{"formula": "tetragonal MgScZr2N", "sg": "P4/mmm", "xc": "HSE06 hybrid DFT", "volume per atom [Å³/atom]": 18}
{"formula": "monoclinic Al2Se2ClBr", "sg": "Cm", "xc": "r2SCAN+D3(BJ)", "volume per atom [Å³/atom]": 28}
{"formula": "Cd2SiTe4", "sg": "I-42m", "xc": "r2SCAN+D4", "volume per atom [Å³/atom]": 34}
{"formula": "tetragonal B3As2Sb", "sg": "I-4m2", "case": "at 5 gigapascals", "xc": "PET-OMat-S (machine-learned potential)", "volume per atom [Å³/atom]": 15}
{"formula": "orthorhombic TaNbNi", "sg": "Cmmm", "xc": "HSE06 hybrid DFT", "volume per atom [Å³/atom]": 15}
{"formula": "hcp strontium", "measured": "Sr (Fm-3m): volume 56.32 Å³/atom (diffraction)", "xc": "vdW-DF2", "volume per atom [Å³/atom]": 55}
{"formula": "trigonal GaAl2N3", "sg": "P-3m1", "xc": "DFT-LDA", "volume per atom [Å³/atom]": 8}
{"formula": "ThCr2Si2-type LaCo2P2", "sg": "I4/mmm", "case": "at 2 GPa", "xc": "DFT (PBEsol)", "volume per atom [Å³/atom]": 15}